compound & space group & system & method & remark & result & experiment \\
\hline
(11-20) iron palladium surface & R-3m & film 8.1 angstroms in thickness & PBE & - & surface energy σ 1.64 J m⁻² & - \\
CuZn intermetallic & R-3m & - & rev-vdW-DF2 & doubtful: it includes the strain energy of another functional's geometry & ΔH_f -0.05 eV atom⁻¹ & CuZn (Pm-3m): formation enthalpy = -23.9 kJ/mol \\
Pb4SnS3Te2 & Cm & neutral missing lead atom (site 2 of 4), 30-atom supercell, referenced to the pure elements & LDA & - & formation energy 1.69 eV & - \\
Al5Ga3Sb2As6 & Cm & - & PBE+D3 & - & conduction-band effective mass 0.08 m_e & - \\
B4N3P & Cm & (010) surface, 4.1 Å film & MS2 & doubtful: it includes the strain energy of another functional's geometry & surface energy σ 1.07 J m⁻² & - \\
scandium indium gallium oxide Sc2InGaO6 & P-3m1 & - & PBE & doubtful: it includes the strain energy of another functional's geometry & ΔH_f -2.48 eV atom⁻¹ & - \\
MnGa4 intermetallic & Im-3m & neutral missing manganese atom, 30-atom host supercell, Mn-rich regime & SevenNet-0 (machine-learned potential) & - & formation energy 1.04 eV & - \\
WMoSe3Te & P3m1 & neutral W vacancy, 24-atom cell, from the pure elements & r²SCAN+D3(BJ) & - & formation energy 4.88 eV & - \\